Within HSE06@PBE, GaP [R-3m] is found to have a calculated electronic band gap of 1.47 eV. In experiments on GaP (F-43m), the band gap is 2.26 eV (approximate).
Within LDA, TaMo [Pm-3m] (remark: doubtful: the average over energy may be far from the value at the Fermi level itself, and can even change the other way) is found to have a density of states N(E) averaged over approximately EF ± 0.4 eV of 0.775 states/eV per atom.
Co1 Fe2 Pd3 [Amm2] was studied in PET-OMat-S (machine-learned potential), where its lowest zone-center optical phonon frequency (negative if imaginary) equals 61.37 1/cm.
Within r²SCAN, TlNiO3 [R3c] is found to have a magnetic moment per atom of 0.20 μB per atom.
Ge1 Sc2 Se2 Te2 [I-4m2] was studied in PBE, where its CBM effective mass equals 0.49 m0.
Ge1 Ni1 Pd1 Si1 [Pm] was studied in PBE, where its V/N equals 14.5 A^3/atom.
Within PBE, C1 N3 Nb3 V1 [Pmm2] (+1% strain applied along the [010] axis) is found to have a cell length a of 3.079 Å, a cell parameter along the b axis of 4.418 Å, a unit-cell parameter c of 6.194 Å, a density of 7.562 g/cc, an average distance from each atom to its closest neighbor of 2.143 Å and a shortest Nb–neighbor distance in the first coordination shell of 2.147 Å.
HfZrN2 [P-6m2] was studied in RPBE (remark: doubtful), where its mean carrier speed at the Fermi energy equals 4.815 10⁵ m/s.
Within SevenNet-l3i5 (machine-learned potential), Cs1 I3 Pb1 [I4/mcm] (+1.2% strain applied along the [100] axis) is found to have an elastic strain energy of 0.182 meV per atom and an axial stress under uniaxial loading (tensile positive) of 0.098 GPa.
Within LDA, Ir1 Si4 V2 Zr1 [Pm] (at the lattice parameters of ZrTa2IrSi4) is found to have a density of states N(E) averaged over approximately EF ± 0.2 eV of 0.720 states/eV per atom.
zeta′-Au5Sn (ε_biax = +1.6% in the (10-10) plane) was studied in r²SCAN, where its V/N equals 18.6 A^3/atom. Experiment gives unstrained Au5Sn (R32) a volume of 17.88 Å³/atom (diffraction).
Ba1 Mg1 O7 Te2 [Ama2] (+3% strain applied along the [100] axis) was studied in r²SCAN, where its V/N equals 14.3 A^3/atom. Measurements on unstrained Ba1 Mg1 O7 Te2 (Ama2) find a volume of 14.04 Å³/atom (296 K, diffraction).
F8 Ge1 Pb1 [C2/m] was studied in PBE+D3 (remark: doubtful), where its hole eff. mass (directional harmonic avg.) equals 8.066 m0.
C5 Nb2 Si3 [R3m] was studied in MACE-MPA-0 (machine-learned potential), where its V/N equals 11.9 A^3/atom.
Within GLLB-SC, CaTiO3 [Pm-3m] (on the lattice of SrTiO3) is found to have a calculated lowest direct band-gap energy E_dir of 4.337 eV. Experiment gives unstrained CaTiO3 (orthorhombic perovskite, Pnma) a smallest direct gap of 3.5 eV (Gamma-Gamma, approximate).
W3MoSe8 [Pmm2] (+2% biaxial strain in the (010) plane) was studied in HSEsol, where its calculated electronic band gap equals 1.23 eV.